With r2SCAN meta-GGA, we obtain for ErS2 (No. 14) (remark: 4f moments left out) a magnetic moment per atom of 0.00 μB per atom.
Calculations on LiKF2 (No. 15) with HSE06 hybrid DFT yield a magnetic moment per atom of 0.00 μB per atom.
With r2SCAN meta-GGA, we obtain for Al2CaO4 (No. 82) a magnetic moment per atom of 0.00 μB per atom.
With DFT (PBE), we obtain for VWC2 (P63/mmc) a magnetic moment per atom of 0.00 μB per atom.
With DFT (PBEsol), we obtain for CdGeN2 (I-42d) a magnetic moment per atom of 0.00 μB per atom.
Calculations on IrLuGe (No. 62) with r2SCAN meta-GGA yield a magnetic moment per atom of 0.00 μB per atom.
With r2SCAN meta-GGA, we obtain for PbTi2SnO6 (Pmm2) a magnetic moment per atom of 0.00 μB per atom.
With DFT-LDA, we obtain for SrPb3 (P63/mmc) a magnetic moment per atom of 0.00 μB per atom.
Calculations on HfTaMo4 (F-43m) with DFT (PBE) yield a magnetic moment per atom of 0.00 μB per atom.
With r²SCANh, we obtain for Mg4P2Po (No. 227) a magnetic moment per atom of 0.00 μB per atom.
With DFT (PBE), we obtain for β-MnS (No. 216) a magnetic moment per atom of 0.00 μB per atom.
With r²SCAN+rVV10, we obtain for Rh2Ge3Se3 (No. 148) a magnetic moment per atom of 0.00 μB per atom.
With r²SCAN+rVV10, we obtain for AuTlRb2S2 (No. 5) a magnetic moment per atom of 0.00 μB per atom.
Calculations on CaMgSi2O8H4 (No. 1) with r²SCAN+rVV10 yield a magnetic moment per atom of 0.00 μB per atom.
With r2SCAN meta-GGA, we obtain for Zn2EuP2 (No. 164) (remark: the magnetic order is undecided) a magnetic moment per atom of 1.40 μB per atom. Experimentally, it has a saturation moment per atom of 1.4 μB (trigonal anti-La2O3 (CaAl2Si2) type, single crystal, in a saturating field, magnetisation versus field).
Calculations on Cu4NdTe4 (No. 166) with r²SCAN+rVV10 (remark: 4f moments left out) yield a magnetic moment per atom of 0.00 μB per atom.
With r2SCAN meta-GGA, we obtain for Hf3Rh4Sn4 (P-43m) a magnetic moment per atom of 0.00 μB per atom.
With r²SCAN+rVV10, we obtain for VS (No. 63) a magnetic moment per atom of 0.00 μB per atom.
Calculations on ThPt2Cu (Pnma) with r2SCAN meta-GGA yield a magnetic moment per atom of 0.00 μB per atom.
With DFT (PBEsol), we obtain for ZrMgN2 (No. 141) a magnetic moment per atom of 0.00 μB per atom.
With r2SCAN meta-GGA, we obtain for Ag4Y4O9 (No. 160) a magnetic moment per atom of 0.12 μB per atom.
Calculations on Mo2FeRbO8 (No. 147) with r²SCAN+U yield a magnetic moment per atom of 0.00 μB per atom.
Calculations on MoV2I6 (No. 162) with r²SCAN+U+rVV10 yield a magnetic moment per atom of 0.00 μB per atom.
With r2SCAN meta-GGA, we obtain for CuPt3B (No. 189) a magnetic moment per atom of 0.00 μB per atom.
Calculations on Ir2MgLiAs (No. 9) with r2SCAN meta-GGA yield a magnetic moment per atom of 0.00 μB per atom.
Calculations on Fe3Mg7O10 (No. 123) with r²SCAN+U yield a magnetic moment per atom of 0.00 μB per atom.
Calculations on VRh2CrO6 (No. 4) with r²SCAN+U yield a magnetic moment per atom of 0.50 μB per atom.
Calculations on NaTcO(AsO4) (Pna21) with r2SCAN meta-GGA yield a magnetic moment per atom of 0.00 μB per atom.
With r²SCAN+rVV10, we obtain for Rb2ReI2Cl4 (I4/m) a magnetic moment per atom of 0.00 μB per atom.
With r²SCAN+rVV10, we obtain for ScSrF5 (No. 129) a magnetic moment per atom of 0.00 μB per atom.
Calculations on rhombohedral BiI3 with r²SCAN+D4 yield a magnetic moment per atom of 0.00 μB per atom.
Calculations on GeP (Fm-3m) with r²SCAN+rVV10 yield a magnetic moment per atom of 0.00 μB per atom.